DFT results

compound, space group, case, theory, remark, volume [Å³/atom], expt.
Ti2SnBaO6, No. 44, -, DFT (PBEsol), -, 12.7, -
GeSi2C2Sn, No. 156, +1.6% strain applied along the [11-20] axis, r2SCAN meta-GGA, -, 15.7, -
SnMgO2, No. 74, -2.4% strain applied along the [010] axis, r²SCAN+D3(BJ), -, 16.2, -
Al3Zr2NbN6, No. 156, -, r2SCAN meta-GGA, -, 10.1, -
RhRu5, No. 25, "biaxial ε∥ = +2%, (001) plane", PET-OMat-S (machine-learned potential), -, 14.2, -
Sn2PdAgNi4, No. 160, -, DFT (PBEsol), -, 14.1, -
RuBi2PbO6, No. 25, at 12 GPa, DFT (PBEsol), -, 13.6, -
Ga2TeSe, No. 156, at 8 GPa, MACE-MPA-0+D3(BJ) (machine-learned potential), -, 22.8, -
Hg4Se3Te, No. 156, -, DFT-LDA, -, 29.6, -
Sn7Eu2Li, No. 115, -, PBE+U, -, 30.2, -
Sn2RbKO3, No. 166, "biaxial ε∥ = -0.8%, (0001) plane", PBE+D3(BJ), -, 22.6, -
TiHfN2, No. 129, -, DFT (PBE), -, 10.8, -
NiGa2O4, I4/mmm, -, r2SCAN meta-GGA, -, 10.4, -
VNb2TaN4, No. 160, -, PET-OMat-S (machine-learned potential), -, 10.6, -
La4BiSb3, Pm-3m, -2.25% uniaxial strain along [001], PBE+D3(BJ), -, 33.7, -
NaBiS2, I41/amd, -2% biaxial strain in the (001) plane, DFT (PBEsol), -, 22.2, -
Si2CGe, Cm, +1.2% uniaxial strain along [100], PET-OMAD-S (machine-learned potential), -, 15.1, -
SC16 gallium(III) arsenide, No. 205, -, PET-OMat-S+D3(BJ) (machine-learned potential), -, 21.0, GaAs (F-43m): volume 22.59 Å³/atom (diffraction)
Al2InP3, No. 156, at 8 GPa, GFN1-xTB (tight binding), -, 21.1, -
Sn3Si, No. 115, -, SevenNet-0 (machine-learned potential), -, 31.7, -
VTi2CN2, No. 12, "biaxial ε∥ = -1%, (100) plane", DFT-LDA, -, 8.9, -
B1 lead(II) sulfide, -, -, DFT (PBE), -, 27.0, "volume 25.91 Å³/atom (150 K, diffraction)"
HfPbLa2O6, No. 148, -, r2SCAN meta-GGA, -, 16.2, -
Ga2TlLa3Pb3, No. 143, -, PET-OMAD-S (machine-learned potential), -, 27.6, -
zinc blende cadmium telluride, -, -, DFT-LDA, -, 33.2, volume 34.01 Å³/atom (diffraction)
AgCuCs6O2, No. 187, "biaxial ε∥ = -0.5%, (0001) plane", DFT (PBEsol), -, 37.6, -
CrNbN, No. 129, -, PET-OMat-S (machine-learned potential), -, 11.4, volume 11.36 Å³/atom (diffraction)
stannite-type CZTSe, -, -1% strain applied along the [001] axis, DFT-LDA, -, 22.1, unstrained Cu2ZnSnSe4 (I-42m): volume 22.93 Å³/atom (diffraction)
AgLaO3, No. 185, -, MACE-MPA-0 (machine-learned potential), doubtful, 15.9, -
Sn3GeSi2N8, No. 6, "biaxial ε∥ = +0.75%, (010) plane", DFT (PBEsol), -, 13.8, -
Sn2SbTaO6, No. 25, -, rev-vdW-DF2, -, 15.9, -
NiFeP2Br2, No. 6, at 3 GPa, PET-MAD-S 1.6 (machine-learned potential), -, 16.5, -